Computed values

| compound | symmetry | case | experimental value | method | remark | calculated band-gap energy [eV] |
|---|---|---|---|---|---|---|
| ordered MgSe0.2Te0.8 | I-4m2, #119 | - | - | HSE06 | - | 3.1 |
| K1 La1 S2 | R-3m, #166 | - | K1 La1 S2 (R-3m): optical gap 3.82 eV (at room temperature, from the photoluminescence excitation spectrum, on a lightly Eu-doped single crystal) | mBEEF | - | 3.4 |
| Pd1 Sb1 Sr1 (11-20) surface | P63/mmc, #194 | 6.7 Å film | - | BEEF-vdW | - | 0.0 |
| Pt1 Ru5 (11-20) surface | P-6m2, #187 | 4.1 Å film | - | HSE06 | - | 0.0 |
| ordered InSbSe1.5Te1.5 | C2/m, #12 | - | - | HSE06+D3(BJ) | - | 0.0 |
| ScZr8 | - | (10-10) film, about 7 Å thick ({11-20} on the underlying hexagonal axes), with Ta for the outermost Zr | - | HSE06 | - | 0.0 |
| Ti2AlN MAX phase (10-10) surface | - | 12.8 Å film | bulk Ti2AlN (MAX phase, P63/mmc): band gap 0 eV (a metal, no gap) | HSE06 | - | 0.0 |
| As1 Cr1 Se1 (001) surface | P213, #198 | 12.1 Å film | - | HSE12 | doubtful: the run may have ended in a false, metastable or unconverged electronic or spin state | 1.4 |
| Mo8 Nb1 W2 (110) surface | C2/m, #12 | 8.3 Å film | - | r2SCAN | - | 0.0 |
| Mo1 W2 (110) surface | I4/mmm, #139 | 11.1 Å film | - | HSE03 | - | 0.0 |
| Fe1 Hf2 V3 (10-10) surface | P63/mmc, #194 | 8.9 Å film | - | HSEsol | - | 0.0 |
| B2 W1 (11-20) surface | R-3m, #166 | 7.5 Å film | bulk B2 W1 (P63/mmc): band gap 0 eV (metallic, no gap) | HSE06 | - | 0.0 |
| Ir2 Si1 (311) surface | Fm-3m, #225 | 11.8 Å film | - | HSEsol | - | 0.0 |
| Sn2 Y1 Zn1 | P4/nmm, #129 | - | - | OFR2 | - | 0.0 |
| Pt1 Si1 Zr1 (10-10) surface | P-62m, #189 | 20.8 Å film | - | HSE12 | - | 0.0 |
| SnPtO4 | Cmmm | (100) surface, 16.3 Å film | - | PBEsol | - | 0.0 |